Computed values

SbGaSeTe2 (R3m)
functional: vdW-DF-C09
energy of formation: -0.24 eV/atom

ZrScB4 (#191)
functional: DFT (r2SCAN)
energy of formation: -0.99 eV/atom

Fe6PtPd (#12), C2/m atomic arrangement
functional: hybrid DFT (HSE06)
remark: doubtful: it includes the strain energy of another functional's geometry
energy of formation: -0.19 eV/atom

CsMg4N2As (P4/mmm)
functional: PET-MAD-S 1.6 (machine-learned potential)
energy of formation: -0.58 eV/atom

Ag2CuAl (#123)
functional: WC
energy of formation: -0.06 eV/atom

URuB4 (#65)
functional: DFT (LDA)
remark: doubtful: it includes the strain energy of another functional's geometry
energy of formation: -0.51 eV/atom

Ba2SrIn3Sn3H3 (#146)
functional: MS2
remark: doubtful: it includes the strain energy of another functional's geometry
energy of formation: -0.50 eV/atom

ordered SrZnIn0.5Ga2.5 (#5)
functional: r2SCAN+SOC
energy of formation: -0.44 eV/atom

2H-NbS2
functional: rev-vdW-DF2
remark: doubtful: a label or description may not fit the structure that was computed
energy of formation: -1.21 eV/atom
observed: NbS2 (phase not stated): formation enthalpy = -356 kJ/mol (298.15 K)

Rh4NiAl5 (#123)
functional: PET-OMat-S (machine-learned potential)
energy of formation: -0.99 eV/atom

MgCePd2P2 (#164)
functional: PET-OMat-S (machine-learned potential)
energy of formation: -1.00 eV/atom

CdSn3Te4 (#166)
functional: DFT (r2SCAN)
energy of formation: -0.30 eV/atom

Mo3Co2Cu3 (#189)
functional: DFT (PBEsol)
energy of formation: 0.21 eV/atom

rock-salt VC (Fm-3m)
functional: WC
remark: doubtful: it includes the strain energy of another functional's geometry
energy of formation: -0.49 eV/atom
observed: formation enthalpy = -101.7 kJ/mol (NaCl type, 298 K)

BaAu5 (#191)
functional: DFT (r2SCAN)
energy of formation: -0.37 eV/atom

cubic perovskite BaPbO3
functional: DFT (r2SCAN)
energy of formation: -1.93 eV/atom

FeAlGe (#107)
functional: SevenNet-0 (machine-learned potential)
energy of formation: -0.19 eV/atom

SnGeTe2 (R-3m)
functional: PET-OMAD-S (machine-learned potential)
energy of formation: -0.19 eV/atom

W2SSe3 (Pmm2)
functional: hybrid DFT (HSE06)
remark: doubtful: it includes the strain energy of another functional's geometry
energy of formation: -0.66 eV/atom

PbMgAsO4F (#15)
functional: DFT (r2SCAN)
energy of formation: -2.17 eV/atom

BiTe (#225)
functional: hybrid DFT (HSE06)
energy of formation: -0.03 eV/atom
observed: BiTe (P-3m1): formation enthalpy = -34 kJ/mol (298 K, EMF of concentration cells)

Lu3Sb2Te (#194)
functional: DFT (r2SCAN)
energy of formation: -1.30 eV/atom

Ca3AlNSb2 (#71)
functional: DFT (PBEsol)
energy of formation: -0.93 eV/atom

Pu3Ga (#99)
functional: rev-vdW-DF2
remark: doubtful: it includes the strain energy of another functional's geometry
energy of formation: -0.42 eV/atom
observed: Pu3Ga (Pm-3m): formation enthalpy = -158.2 kJ/mol, or -0.4098 eV/atom (solution calorimetry)

Au3AgSn3 (#8)
functional: PET-OMat-S (machine-learned potential)
energy of formation: -0.11 eV/atom

Ta2V3W (#166)
functional: DFT (r2SCAN)
energy of formation: -0.17 eV/atom

Rb2TiWN4 (#82)
functional: MS-PBEl
energy of formation: -0.71 eV/atom

LaCuV2O7Cl (#123)
functional: DFT (PBEsol)
energy of formation: -2.28 eV/atom

SrNbF6 (#225)
functional: PET-MAD-S 1.6 (machine-learned potential)
energy of formation: -3.58 eV/atom

Hf2RuAl3 (#194)
functional: PET-OMat-S (machine-learned potential)
energy of formation: -0.60 eV/atom

Sc4RhPd2Ga (#166)
functional: DFT (r2SCAN)
energy of formation: -0.90 eV/atom

InPt5Pd2 (I4/mmm)
functional: r2SCAN+SOC
remark: doubtful: it includes the strain energy of another functional's geometry
energy of formation: -0.21 eV/atom